{"formula": "Pb3S2Se", "sg": "P-3m1", "xc": "HSE06@PBE", "calculated minimum direct band gap [eV]": 0.613}
{"formula": "CuAsF4", "sg": "R-3m", "case": "on the lattice of CuSbF4", "xc": "HSE03", "calculated minimum direct band gap [eV]": 1.809}
{"formula": "ordered PbHf0.5Ti0.5O3", "sg": "R3m", "xc": "GW (G₀W₀@PBE)", "remark": "doubtful: differences from other cells or methods may come from unequal k-meshes, smearings or other settings", "calculated minimum direct band gap [eV]": 3.852}
{"formula": "HfTiO4", "sg": "P21", "xc": "PBE0", "calculated minimum direct band gap [eV]": 4.872}
{"formula": "CsAu3O2", "sg": "P-3m1", "xc": "GW (G₀W₀@PBEsol)", "calculated minimum direct band gap [eV]": 3.315}
{"formula": "germanium monoselenide", "case": "two-dimensional (2D) nanosheet", "xc": "WC", "calculated minimum direct band gap [eV]": 2.453}
{"formula": "GaInO3", "sg": "R3c", "measured": "GaInO3 (β-Ga2O3 type, C2/m): band gap 3.3 eV (approximate)", "xc": "HSEsol", "calculated minimum direct band gap [eV]": 3.362}
{"formula": "ZrSiC2", "sg": "P63mc", "xc": "PBEsol", "calculated minimum direct band gap [eV]": 0.871}
{"formula": "Na4Au2SbAs", "sg": "Amm2", "xc": "PBE", "calculated minimum direct band gap [eV]": 0.332}
{"formula": "ordered Hf0.5Zr0.5SiO4", "sg": "Amm2", "case": "P = 1.5 GPa", "xc": "HSE06@PBE", "calculated minimum direct band gap [eV]": 4.787}
{"formula": "ordered Ba0.5Ca0.5ZrO3", "sg": "Imm2", "case": "uniaxial strain ε = -2.25% along [100]", "xc": "PW91", "calculated minimum direct band gap [eV]": 3.744}
{"formula": "cubic gallium(III) nitride", "measured": "band gap 3.28 eV", "xc": "PBE", "calculated minimum direct band gap [eV]": 1.544}
{"formula": "half-Heusler YNiBi", "xc": "r²SCAN", "calculated minimum direct band gap [eV]": 0.873}
{"formula": "B2NP", "sg": "R3m", "xc": "PBEsol", "remark": "doubtful: the gap is so narrow that the bands may be crossed or inverted", "calculated minimum direct band gap [eV]": 1.347}
{"formula": "ordered AlSe0.75S0.25", "sg": "P3m1", "case": "(0001) in-plane biaxial strain of +1.5%", "xc": "rev-vdW-DF2", "calculated minimum direct band gap [eV]": 1.810}
{"formula": "ZrWO5", "sg": "I4mm", "xc": "LDA", "calculated minimum direct band gap [eV]": 1.284}
{"formula": "ordered Ga0.875In0.125N", "sg": "Cmmm", "xc": "LAK", "calculated minimum direct band gap [eV]": 1.048}
{"formula": "potassium chromate(VI)", "sg": "Cmcm", "case": "fixed Ag2CrO4 cell", "xc": "HSEsol", "calculated minimum direct band gap [eV]": 4.448}
{"formula": "Ba2ZrSnO6", "sg": "P4/mmm", "case": "uniaxial strain ε = -3% along [001]", "measured": "unstrained BaZr0.5Sn0.5O3 (alloy, Pm-3m): band gap 4.2 eV (UV-vis diffuse reflectance at room temperature)", "xc": "LDA", "calculated minimum direct band gap [eV]": 2.835}
{"formula": "Mg2TiGeO6", "sg": "R3", "xc": "SCAN", "calculated minimum direct band gap [eV]": 3.759}
{"formula": "YInSc4Al2N8", "sg": "Cm", "xc": "RPBE", "calculated minimum direct band gap [eV]": 2.477}
{"formula": "Ba2SnTiO6", "sg": "Fm-3m", "xc": "HSEsol", "calculated minimum direct band gap [eV]": 4.310}
{"formula": "molybdic oxide-II", "measured": "MoO3 (orthorhombic alpha-MoO3, Pnma): smallest direct gap 3.2 eV (nanostructure, diffuse reflectance spectroscopy)", "xc": "GW (G₀W₀@PBEsol)", "calculated minimum direct band gap [eV]": 4.079}
{"formula": "ordered Ge0.5Si0.5C", "sg": "P3m1", "case": "fixed SnSiC2 cell", "xc": "HSE06@PBE", "calculated minimum direct band gap [eV]": 3.705}